DFT results

formula & symmetry & case & theory & remark & result & lab value \\
\hline
Sr2HfSnO6 & I4/m & - & GGA-PBE & doubtful: it includes the strain energy of another functional's geometry & energy of formation -2.78 eV per atom & - \\
CdO$_3$Zn$_2$ & Cmc2$_1$ & - & GGA-PBE & - & theoretical band gap 0.22 eV & - \\
Fe$_5$Pd$_4$Pt & P4/mmm & - & LDA & - & net moment 1.58 μB per atom & - \\
HfO$_6$RuSr$_2$ & I4/m & [110] axis strained uniaxially by +1.2% & GGA-PBE & - & lattice constant c 8.108 Å; density 6.908 g/cm³; mean distance to the nearest neighbour 2.141 Å; shortest distance from O to its first shell of neighbours 1.995 Å; longest distance from O to its first shell of neighbours 2.086 Å; mean transverse strain -0.220 % & - \\
TaSi3C2Ge2 & Cm & - & PET-OMAD-S (machine-learned potential) & without LO-TO splitting & top optical phonon 941 cm⁻¹ & - \\
elemental iron & Fm$\bar{3}$m & - & GGA-PBE & doubtful & largest spin moment on one atom 0.000 μB & Fe (fcc, Fm-3m): ordered moment 0.7 μB (for Fe, metastable fcc phase) \\
NPPb$_3$ & Pm$\bar{3}$m & - & GGA-PBEsol & - & lowest optical phonon at the zone centre (negative if imaginary) -220.5 cm⁻¹ & - \\
MoReS$_4$ & - & two-dimensional (2D) nanosheet & GGA-PBE & - & work function 4.47 eV & - \\
ordered Ta$_{0.5}$Nb$_{0.5}$P & Cm & +1.6% equibiaxial strain in (010) & GGA-PBEsol & - & volume 15.8 Å³ per atom & - \\
Al$_2$N$_4$ScY & R$\bar{3}$m & - & GGA-PBEsol & - & density 4.813 g/cm³; mean distance to the nearest neighbour 2.164 Å; lattice constant a 3.103 Å; lattice constant c 60.53 Å; mean distance from the Al site to its 6 nearest neighbours 2.120 Å & - \\
BiFeLa$_2$O$_6$ & R$\bar{3}$ & - & r²SCAN & - & lattice constant a 6.005 Å; lattice constant c 13.92 Å; density 7.319 g/cm³; mean distance to the nearest neighbour 2.133 Å; shortest distance from O to its first shell of neighbours 2.035 Å; longest distance from O to its first shell of neighbours 2.035 Å & - \\
HfO$_6$Pb$_2$Ti & Pmm2 & -1.6% equibiaxial strain in (001) & GGA-PBE & - & lowest optical phonon at the zone centre (negative if imaginary) 46.79 cm⁻¹; mean electronic relative permittivity 6.111; long-wavelength refractive index (mean over directions) 2.472 & - \\
SiC & P3m1 & at 3 GPa & EDIP (force field) & - & volume 10.2 Å³ per atom & SiC (R3m) at ambient pressure: volume 10.36 Å³/atom (diffraction) \\
As$_2$Ga$_4$PSb & P1 & - & PET-OMat-S (machine-learned potential) & - & volume 24.5 Å³ per atom & - \\
bismuth trichloride & Pm$\bar{3}$m & -2% equibiaxial strain in (001) & PET-MAD-S 1.6 (machine-learned potential) & - & volume 38.0 Å³ per atom & unstrained BiCl3 (Pna21): volume 27.58 Å³/atom (diffraction) \\
ordered W$_{0.5}$Mo$_{0.5}$O$_3$ & P4/n & +1.2% equibiaxial strain in (001) & GGA-PBEsol & - & volume 13.7 Å³ per atom & - \\
Ga$_3$In$_4$Sb$_7$ & R3m & - & GGA-PBE & - & volume 33.8 Å³ per atom & - \\
AlBNP & P3m1 & - & rev-vdW-DF2 & - & density 2.620 g/cm³; mean distance to the nearest neighbour 2.039 Å; lattice constant a 2.586 Å; lattice constant c 9.061 Å; mean distance from the P site to its 9 nearest neighbours 2.615 Å & - \\
HfO$_8$TiW$_2$ & Pm & [010] axis strained uniaxially by -2% & PET-OMat-S (machine-learned potential) & doubtful: it relaxed to a cell whose proportions differ from the given one's by over 8% & energy relative to the unstrained cell 4.044 meV/atom; uniaxial stress, positive in tension -5.290 GPa & - \\
Cd$_4$SSe$_2$Te & Pm & +1% equibiaxial strain in (001) & Stillinger-Weber (force field) & - & volume 28.8 Å³ per atom & - \\
CoNi$_3$Si$_8$ & Pmmm & 10 GPa & GGA-PBE & doubtful & density of states within about 0.4 eV of the Fermi level 0.154 states/eV per atom & - \\
Fe$_3$N$_4$ & Fd$\bar{3}$m & at the lattice parameters of Fe$_3$O$_4$ & GGA-PBE & - & largest spin moment on one atom 2.825 μB & - \\
ordered Ga$_{0.5}$Al$_{0.5}$N & P3m1 & P3m1 ordering, 50% unlike pairs & LDA & doubtful: it includes the strain energy of another functional's geometry & energy relative to the P3m1 order with 17% unlike pairs 1.778 meV/atom & - \\
AlEuPtZn$_2$ & Imm2 & - & r²SCAN & - & net moment 1.40 μB per atom & - \\